DFT results

PBE+D3(BJ) predicts that an isolated sheet of ordered SnSe<sub>1.25</sub>S<sub>0.75</sub> [Cm] (2 layers) has an energy of cleavage of 0.37 J/m2.

r²SCAN gives K<sub>2</sub>PtC<sub>2</sub> (potassium platinum carbide) [P-3m1] a cell parameter a of 5.137 Å and a c of 5.198 Å. In the lab, it shows a = 5.094, c = 5.227 Å (4 K, neutron powder diffraction).

r²SCAN gives As-site Sn (Sn<sub>As</sub>) in B3 aluminum arsenide (1 in 16) a cell parameter a of 5.712 Å, an average distance from the dopant site to its 4 nearest neighbors of 2.605 Å and a relative change in mean atomic volume of 1.846 %.

PBEsol predicts that the (100) surface of PdNiGeSi [Pmn21] (6.9 Å film) has a work function of 4.64 eV.

PBE predicts that an isolated sheet of AlBN<sub>2</sub> has an E<sub>vac</sub> − E<sub>CBM</sub> of 1.97 eV.

PBE predicts that a (001) slab of lanthanum niobate [I4<sub>1</sub>/a] (11.7 Å film) has an E<sub>vac</sub> − E<sub>CBM</sub> of 3.01 eV.

PBE gives a (100) slab of β-manganese dioxide (8.9 Å film) (remark: not the ground state) a DOS near E<sub>F</sub> (about ±0.2 eV) of 0.276 states/eV per atom and a highest spin magnetic moment among all atomic sites of 2.468 Bohr magnetons.

PBEsol predicts that TaTiNb2O8 [Pmmm] has a magnetic moment per atom of 0.01 Bohr magnetons per atom.

WC predicts that an isolated sheet of ordered AsSbBr<sub>2.5</sub>Cl<sub>0.5</sub>I<sub>3</sub> has a theoretical bandgap of 2.21 eV.

PBEsol predicts that a (010) slab of ordered Ge<sub>0.5</sub>Si<sub>0.5</sub>O<sub>2</sub> [Cmmm] (15.3 Å film) has an ionization potential of 7.70 eV.

PBE predicts that a (100) slab of ThCr2Si2-type BaPd<sub>2</sub>As<sub>2</sub> (4.5 Å film) has a DOS near E<sub>F</sub> (about ±0.2 eV) of 0.546 states/eV per atom.

PBEsol gives a (110) slab of intermetallic Co<sub>2</sub>PtNiAl<sub>4</sub> [P4/mmm] (4.0 Å film) a surface energy σ of 2.13 J/m2.

PBE gives a neutral missing Pd atom (v<sub>Pd</sub>) in Cu3Au-type Pd<sub>3</sub>Sn (32-atom cell, Sn-rich) a defect formation enthalpy ΔH<sub>f</sub> of 0.49 eV.

LDA gives a (001) slab of intermetallic Ti<sub>3</sub>GaAl<sub>2</sub> [P2/m] (20.8 Å film) a DOS near E<sub>F</sub> (about ±0.2 eV) of 1.039 states/eV per atom.

WC predicts that the (001) surface of MoFe2B4 [Immm] (6.3 Å film) has a DOS near E<sub>F</sub> (about ±0.2 eV) of 0.500 states/eV per atom, a spin polarization P close to the Fermi level of -30.09 % and a highest spin magnetic moment among all atomic sites of 1.774 Bohr magnetons.

MACE-MPA-0 (machine-learned potential) predicts that MgZnSiGeO6 [R3] has an elastic stiffness c44 of 54.52 GPa, a highest phonon frequency at q = 0 for the cell used in the calculation of 706.9 cm-1, an energy relative to the composition-weighted average of MgZnGe<sub>2</sub>O<sub>6</sub> and MgZnSi<sub>2</sub>O<sub>6</sub> in their R3 forms of 3.164 meV atom⁻¹, a ν<sub>VRH</sub> of 0.291, a v<sub>L</sub> (polycrystal) of 7.599 km/s and an isotropic aggregate V<sub>S</sub> of 4.128 km/s.